Ba3Sn5 (Cmcm): theory against experiment

Volume. Calculations give 33.58 Å³/atom with GGA-PBEsol, 33.07 Å³/atom with PBEsol+D3, 35.54 Å³/atom with PET-MAD-S 1.6 (machine-learned potential), 33.38 Å³/atom with SG4 and 35.59 Å³/atom with r²SCAN. Measurements give 34.51 Å³/atom (diffraction).